{"formula": "ordered MgSe0.5Te0.5", "sg": "R3m, #160", "xc": "rev-vdW-DF2", "orientationally averaged effective hole mass (harmonic average) [mₑ]": 0.441}
{"formula": "delta-tungsten mononitride", "xc": "GGA-PBE", "crystal density [g/cc]": 15.83, "average nearest-neighbor distance ⟨dNN⟩ [Å]": 2.205, "a [Å]": 2.871, "c [Å]": 2.908, "mean bond length between the W site and its 6 nearest neighbours [Å]": 2.205, "measured": "density 15940 kg/m³ (hexagonal), a = 2.893, c = 2.826 Å (hexagonal, WC type (Bh), possibly oxygen-containing)"}
{"formula": "Sb2GaAs3", "sg": "I-4m2, #119", "case": "in the unit cell of In2GaAs3", "xc": "GGA-PBEsol", "near-Fermi-level density of states (DOS, window half-width ≈ 0.2 eV) [states/eV per atom]": 0.455}
{"formula": "ordered Mg0.5Cd0.5Se", "sg": "P3m1, #156", "case": "+1.5% biaxial strain parallel to (11-20)", "xc": "GGA-PBE", "cell volume per atom [Å³/atom]": 29}
{"formula": "Li2Cr3TeO8", "sg": "R-3m", "case": "+0.75% biaxial strain in the (10-10) plane", "xc": "PET-OMat-S (machine-learned potential)", "strain-induced change in total energy [meV atom⁻¹]": 0.868, "mean biaxial stress (tension positive) [GPa]": 1.677}
{"formula": "Sb4O4SeTe", "sg": "C2/m, #12", "xc": "GGA-PBE", "mean bond length between the Sb site and its 4 nearest neighbours [Å]": 2.318}
{"formula": "zirconium silicate", "sg": "Cmmm, #65", "xc": "HSE03", "computed Eg [eV]": 2.8, "measured": "ZrSiO4 (amorphous): band gap 6.0 eV"}
{"formula": "AlB2-type scandium diboride", "sg": "P6/mmm, #191", "case": "at 12 GPa", "xc": "r²SCAN", "cell volume per atom [Å³/atom]": 10, "measured": "ScB2 (P6/mmm) at ambient pressure: volume 10.08 Å³/atom (diffraction)"}
{"formula": "PbSi5C3Ge3", "sg": "P3m1, #156", "xc": "WC", "near-Fermi-level density of states (DOS, window half-width ≈ 0.4 eV) [states/eV per atom]": 0.117}
{"formula": "ordered GeZr0.5Hf0.5O3", "sg": "Pmm2, #25", "xc": "HSEsol", "computed minimum direct band gap [eV]": 2.909}
{"formula": "titanium aluminide", "sg": "P-6m2, #187", "case": "+3% biaxial strain parallel to (0001)", "xc": "GGA-PBE", "remark": "without LO-TO splitting", "maximum zone-center phonon frequency (no LO-TO splitting) [cm^-1]": 339}
{"formula": "lithium iodide", "sg": "P6_3mc, #186", "xc": "GGA-PBE", "wavenumber of the lowest-lying optical phonon at the Brillouin zone centre (negative if imaginary) [cm^-1]": 27.05}